First-principles data

Compound	Space group	System	Method	Remark	Result	measured
As2SSe2	#166	-1.5% biaxial strain in the (0001) plane	r2SCAN+D3(BJ)	without LO-TO splitting	maximum zone-center phonon frequency (no LO-TO splitting) 278 1/cm	-
AlAu6Zr	#123	-	DFT-PBEsol	without LO-TO splitting	maximum zone-center phonon frequency (no LO-TO splitting) 192 1/cm	-
OsRb2O2F4	#12	-	DFT-PBEsol	doubtful	conduction-band effective mass 4.21 m0	-
Na2SnGeTe4	Fmm2	-	MACE-MPA-0 (machine-learned potential)	-	frequency of the lowest Γ-point optical mode (negative values denote imaginary frequencies) 22.82 1/cm	-
HZO	#65	-	PET-MAD-S 1.6 (machine-learned potential)	-	isotropic average of the lattice thermal conductivity tensor at 300 K 19.94 W/mK; isotropic average of the lattice thermal conductivity tensor at 300 K in the absence of isotopic disorder 20.13 W/mK	-
PtPdLa4Si6	#5	-	MACE-MPA-0 (machine-learned potential)	-	modulus of rigidity (Hill average) 48.69 GPa; aggregate Young's modulus Y (VRH) 123.3 GPa; maximum phonon frequency at Γ (simulation cell) 369.7 1/cm; enthalpy of mixing ΔH_mix from the Imm2 end members La2PdSi3 and La2PtSi3 -1.450 meV per atom; VRH Poisson's ratio 0.266; aggregate compressional wave velocity V_P 4.848 km s⁻¹	-
RhSn2	Fm-3m	-	MS-B86bl	-	average volume per atom 21.2 A^3/atom	RhSn2 (I4/mcm): volume 19.25 Å³/atom (diffraction)
GaAuHf	#216	-	WC	-	theoretical electronic band gap 0.53 eV	-
ScHfTaO6	P42nm	+4.5% uniaxial strain along [100]	DFT-r2SCAN	without LO-TO splitting	maximum zone-center phonon frequency (no LO-TO splitting) 819 1/cm	-
InPt2Ba	#166	-	PET-OMat-S (machine-learned potential)	-	frequency of the lowest Γ-point optical mode (negative values denote imaginary frequencies) 57.04 1/cm	-
ZrSeTe	#12	+1.6% uniaxial strain along [100], other dimensions held	rVV10	-	density of states within about 0.2 eV of the Fermi energy 0.165 states/eV per atom; ΔE vs. the undeformed cell 0.890 meV per atom; stress along the uniaxial loading direction (positive for tension) 0.592 GPa	-
Ag2ScInS4	I-4	-	DFT-HSE06	-	ρ 4.242 g cm⁻³; avg. NN distance r_NN 2.487 Å; unit-cell edge length a 5.863 Å; length of lattice vector c 11.47 Å; In–neighbour distance averaged over the 4 closest atoms 2.469 Å; Sc–neighbour distance averaged over the 4 closest atoms 2.452 Å	-
CuTaHf	#129	-	DFT-r2SCAN	-	average volume per atom 17.4 A^3/atom	-
Ni2CuW	#119	-	MACE-MPA-0 (machine-learned potential)	-	bulk elastic modulus 228 GPa	-
hcp titanium	-	+0.5% biaxial strain in the (10-10) plane	DFT-PBEsol	-	density of states within about 0.2 eV of the Fermi energy 1.137 states/eV per atom; average v_F 2.686 10⁵ m/s; intraband plasma frequency ω_p (isotropic average) 3.909 eV; directionally averaged resistivity–mean free path product 11.48 10⁻¹⁶ Ω m²; ΔE vs. the undeformed cell 0.536 meV per atom; mean in-plane stress σ_∥ (positive = tensile) 0.910 GPa	unstrained Ti (P63/mmc): plasma energy 2.52 eV (Drude fit by eye to infrared optical constants)
NiReB2	#38	-	DFT-PBEsol	-	average volume per atom 9.0 A^3/atom	-